First-principles data

Crystal; Symmetry; Case; Method; Remark; Result; experiment
ordered SnS0.5Se0.5; P-4m2; -; GAM; doubtful: it relaxed to a cell whose proportions differ from the given one's by over 8%; cell volume per atom 34 Å³ per atom; -
MoP2; C2/m; uniaxial strain ∥ [001]: +2.4%, transverse dimensions constant; LDA; -; "density of states N(E) averaged over approximately E_F ± 0.2 eV 0.220 states/eV per atom; strain energy E_s 9.799 meV/atom; uniaxial stress (+ tensile, − compressive) 9.058 GPa"; -
Au2GaGe2; Cmc21; -; PBEsol; -; calculated energy gap 0.0 eV; -
BaPtAs2; Cmcm; -; PBEsol; -; density of states N(E) averaged over approximately E_F ± 0.2 eV 0.354 states/eV per atom; -
MgS; P3m1; -; vdW-DF3-opt2; -; cell volume per atom 23 Å³ per atom; MgS (Fm-3m): volume = 17.61 Å³/atom (diffraction)
CsNa2Bi; Fm-3m; -; PBEsol; -; K_0 17 GPa; -
SnSb3; I4/mmm; -; revTPSS; -; cell volume per atom 28 Å³ per atom; -
Ta2Mn3Al; P4/mmm; ε_biax = -3.6% in the (110) plane; LDA; -; "density of states N(E) averaged over approximately E_F ± 0.2 eV 0.927 states/eV per atom; spin polarization around the Fermi energy -54.45 %; largest on-site spin moment 0.729 μB"; -
brannerite-type ZnV2O6; C2/m; -; HSE06; -; calculated energy gap 3.6 eV; band gap = 2.09 eV (powder, diffuse reflectance)
Pt2NiPdS8; P-1; -; rVV10; -; cell volume per atom 18 Å³ per atom; -
Mn2CSb; P63/mmc; -; r2SCAN; -; heat of formation 0.1 eV atom⁻¹; -
TeSe; P1; -; r2SCAN; doubtful: it relaxed to a cell whose proportions differ from the given one's by over 8%; "shear modulus (VRH average) 9.68 GPa; E_VRH 24.09 GPa; isotropic Poisson ratio (VRH) 0.244; longitudinal wave velocity of the polycrystalline aggregate 2.313 km/s; isotropic aggregate V_S 1.347 km/s"; -